First-principles data

| Crystal | Symmetry | System | Method | Remark | Result | measured |
|---|---|---|---|---|---|---|
| Ru<sub>2</sub>RhPt | I4/mmm | - | DFT (PBEsol) | - | C<sub>13</sub> 224.3 GPa; C<sub>33</sub> 506.0 GPa; C<sub>44</sub> 237.3 GPa; direction-averaged Drude plasma frequency 8.889 eV; basal-plane Drude plasma energy ħω_p 8.853 eV; bare c-axis plasma frequency ω<sub>p</sub>,c 8.962 eV | - |
| β-Sn | I41/amd | +1.6% biaxial strain in the (001) plane | DFT (r2SCAN) | doubtful | elastic strain energy 3.388 meV/atom | - |
| rock-salt KCl | Fm-3m | - | DFT (PBEsol) | - | length of lattice vector a 6.223 Å; D<sub>calc</sub> 2.055 g/cm^3; mean distance to the closest neighbouring atom 3.111 Å; K–neighbour distance averaged over the 6 closest atoms 3.111 Å | a = 6.29 Å (300 K), density 1.98 g/cm³ (specific gravity) |
| sphalerite-type CdTe | - | ε<sub>biax</sub> = +1% in the (001) plane | LAK | - | elastic strain energy 0.882 meV/atom; direction-averaged in-plane stress σ<sub>ip</sub> (positive for tension) 0.402 GPa | - |
| NaAg<sub>2</sub>Sb | Fm-3m | - | SevenNet-l3i5 (machine-learned potential) | - | lowest Γ-point phonon frequency excluding acoustic modes (imaginary reported as negative) 35.49 cm⁻¹ | - |
| wurtzite GaN | P6<sub>3</sub>mc | ε<sub>biax</sub> = -1.5% in the (0001) plane | Tersoff (force field) | - | elastic strain energy 6.898 meV/atom; direction-averaged in-plane stress σ<sub>ip</sub> (positive for tension) -6.581 GPa | - |
| ordered Mg<sub>0.25</sub>Zn<sub>0.75</sub>O | Pm-3m | - | DFT (PBEsol) | - | polycrystalline transverse sound velocity 3.674 km/s; Debye temperature derived from elastic moduli 573.7 K | - |
| stishovite (SiO<sub>2</sub>) | - | - | DFT (PBEsol) | without LO-TO splitting | top zone-centre optical mode 926 cm⁻¹ | highest zone-centre phonon 967 cm⁻¹ (rutile (stishovite), Raman scattering) |